According to DFT (PBEsol), cubic Cu6FeGeS8 in F-43m, #216 (biaxial ε∥ = -1.6%, (001) plane) has a net magnetization of 0.15 μB/atom.

According to DFT (PBEsol), monoclinic FeCoNi in P2/m, #10 has a net magnetization of 1.67 μB/atom. In the lab, Fe0.333Co0.333Ni0.333 (alloy, Fm-3m) shows a saturation moment per atom of 1.702 μB (5 K, SQUID magnetometry).

According to r2SCAN meta-GGA, LiV2O4 spinel (starting from the Fd-3m phase) has a net magnetization of 0.43 μB/atom.

At the DFT (PBE) level, gamma′-AlNi3 shows a net magnetization of 0.14 μB/atom. Experiment gives AlNi3 (Pm-3m) a saturation moment per atom of 0.0575 μB (L12).

According to DFT-LDA, monoclinic InVP2Cl2 in Pm, #6 (biaxial ε∥ = -1%, (100) plane) has a net magnetization of 0.33 μB/atom.

According to DFT (PBEsol), Ba2FeNbO6 in P4/mmm (-1.5% biaxial strain in the (001) plane) (remark: not the ground state) has a net magnetization of 0.38 μB/atom.

According to BLYP, tetragonal Co2GeSi in P4/mmm, #123 (at 8 GPa) has a net magnetization of 0.21 μB/atom.

At the WC level, cubic RuMn in Pm-3m, #221 shows a net magnetization of 1.52 μB/atom.